First-principles data

According to optB88-vdW, hexagonal ordered Si<sub>0.5</sub>Ge<sub>0.5</sub> (P6<sub>3</sub>/mmc) has a volume of 19.2 Å3/atom. At the DFT-LDA level, rhombohedral Al2 C1 S1 (R3m) ([11-20] axis strained uniaxially by +2%) shows a volume of 15.1 Å3/atom. At the EAM (force field) level, monoclinic Au2 Co1 Cu1 (C2/m) (under an applied pressure of 12 GPa) shows a volume of 13.4 Å3/atom. According to MACE-MPA-0 (machine-learned potential), hexagonal Ga1 P1 V1 (P-62m) has a volume of 14.2 Å3/atom. According to rigid-ion Morse (force field), magnesium metagermanate ilmenite has a volume of 9.9 Å3/atom. In the lab, it shows a volume of 9.67 Å³/atom (diffraction). According to DFT (PBEsol), trigonal Co1 Mn1 Se1 Te1 (P3m1) ([0001] axis strained uniaxially by +1%) has a volume of 16.9 Å3/atom. At the optB88-vdW level, Rb3Cl2Br (P-3m1) shows a volume of 31.8 Å3/atom. According to PET-OMat-S (machine-learned potential), InAlSb2 (F-43m) has a volume of 33.3 Å3/atom. At the DFT (PBEsol) level, rhombohedral Ba1 Hg1 Te2 (R-3m) shows a volume of 34.4 Å3/atom. At the DFT (PBE) level, hexagonal Cu7 Fe3 Sn3 (P6<sub>3</sub>) shows a volume of 14.4 Å3/atom. At the PET-OMat-S (machine-learned potential) level, orthorhombic Co1 Ni2 Si6 (Immm) ([100] axis strained uniaxially by -1%) shows a volume of 13.0 Å3/atom. At the DFT (PBEsol) level, monoclinic O6 Sn1 Te2 (P2<sub>1</sub>/c) shows a volume of 17.4 Å3/atom. According to DFT-LDA, hexagonal Mo1 S1 Se1 (P6<sub>3</sub>mc) ((0001) in-plane biaxial strain of +2.4%) has a volume of 18.9 Å3/atom. At the PET-MAD-S 1.6 (machine-learned potential) level, trigonal Ba1 F6 Ga1 Li1 (P-31m) shows a volume of 14.0 Å3/atom. At the DFT-LDA level, SnZnS2 (P4/mmm) shows a volume of 17.6 Å3/atom. According to r2SCAN+rVV10, hexagonal boron phosphide (P6<sub>3</sub>/mmc) has a volume of 16.1 Å3/atom. In experiments on BP (F-43m), the volume is 11.77 Å³/atom (diffraction).